Simulation summary

## O1-NiO2 (space group P-3m1)
r2SCAN+rVV10 results
mean atomic volume: 9.6 A^3/atom

## CoSn2 (space group I4/mcm), -1.5% strain applied along the [001] axis
r2SCAN meta-GGA results
mean atomic volume: 17.9 A^3/atom
observed: unstrained CoSn2 (I4/mcm): volume = 18.42 Å³/atom (diffraction)

## SrCuMnGe2 (space group I-4m2), +3% uniaxial strain along [001]
DFT-LDA results
mean atomic volume: 17.8 A^3/atom

## Al2SbBi (space group R-3m)
SOGGA results
mean atomic volume: 23.9 A^3/atom

## RuPd3 (space group Pm-3m)
WC results
mean atomic volume: 14.3 A^3/atom

## Hf2VS6 (space group R-3), at 3 GPa
r2SCAN+D3(BJ) results
remark: doubtful: the run may have ended in a false, metastable or unconverged electronic or spin state
mean atomic volume: 19.3 A^3/atom

## CdHgZn4Se6 (space group P3m1)
r2SCAN meta-GGA results
mean atomic volume: 24.8 A^3/atom

## Cr2GaN (space group R3m)
MACE-MPA-0 (machine-learned potential) results
mean atomic volume: 10.9 A^3/atom

## ZnCN2 (space group R-3m), +2% uniaxial strain along [1-100]
r2SCAN+rVV10 results
mean atomic volume: 10.6 A^3/atom
observed: unstrained ZnCN2 (I-42d): volume = 13.16 Å³/atom (293 K, diffraction)

## Na2NiCl5 (space group I4mm)
r2SCAN meta-GGA results
mean atomic volume: 25.8 A^3/atom

## Hf5TaAg2 (space group P-4m2), -2.4% uniaxial strain along [001]
HSE06 hybrid DFT results
mean atomic volume: 20.0 A^3/atom

## Ca2TeF2 (space group P-3m1)
DFT (PBEsol) results
mean atomic volume: 20.3 A^3/atom

## Nb2V2B3 (space group C2/m)
DFT (PBEsol) results
mean atomic volume: 12.0 A^3/atom

## ordered Cd0.8Zn0.2O (space group R3m), at p = 2 GPa
MACE-MPA-0 (machine-learned potential) results
mean atomic volume: 15.7 A^3/atom

## ordered Hg0.4Cd0.6S (space group R3m)
r2SCAN meta-GGA results
mean atomic volume: 25.8 A^3/atom

## NaBH4 (space group Cmcm)
r2SCAN meta-GGA results
mean atomic volume: 9.6 A^3/atom

## ZnGaSnBi3 (space group Imm2)
r2SCAN+D3(BJ) results
mean atomic volume: 33.3 A^3/atom

## TaNb2Co8Al (space group R3m), +1% strain applied along the [0001] axis
DFT (PBEsol) results
mean atomic volume: 12.0 A^3/atom

## NiZn2Cu4 (space group R3m)
DFT (PBEsol) results
mean atomic volume: 11.8 A^3/atom

## Zr2MoCoIr2Si3 (space group Amm2)
DFT (PBEsol) results
mean atomic volume: 14.7 A^3/atom

## SnAg3Au3In5 (space group P3m1)
PET-OMat-S (machine-learned potential) results
mean atomic volume: 23.8 A^3/atom

## ordered Mg0.25Cd0.5Hg0.25Se (space group P3m1)
TM results
mean atomic volume: 28.0 A^3/atom

## LaSnSbO6 (space group P312)
r2SCAN meta-GGA results
mean atomic volume: 14.3 A^3/atom

## VFe2Ni5 (space group I4/mmm)
r2SCAN meta-GGA results
remark: doubtful
mean atomic volume: 11.2 A^3/atom

## Pd7Pb (space group Fm-3m), at p = 8 GPa
r2SCAN meta-GGA results
mean atomic volume: 15.2 A^3/atom

## Ni3CuAl2 (space group P3m1), ε_biax = -1.2% in the (11-20) plane
r2SCAN meta-GGA results
mean atomic volume: 11.7 A^3/atom

## Ta2Se3 (space group P21/m), ε_biax = +0.75% in the (100) plane
HSE06 hybrid DFT results
mean atomic volume: 20.2 A^3/atom

## ScPd5Sb (space group P4/mmm)
r2SCAN meta-GGA results
mean atomic volume: 17.1 A^3/atom

## Sr3Fe2O4I2 (space group I4/mmm)
PET-OMat-S (machine-learned potential) results
mean atomic volume: 21.5 A^3/atom

## Pb3MgO (space group Pm-3m)
r2SCAN meta-GGA results
mean atomic volume: 25.1 A^3/atom

## C14H14Br2N2OZn (space group P-1)
r2SCAN+D3(BJ) results
remark: doubtful: the cell isn't fully relaxed
mean atomic volume: 11.2 A^3/atom

## WPtS2Se2 (space group Cm)
rev-vdW-DF2 results
mean atomic volume: 20.0 A^3/atom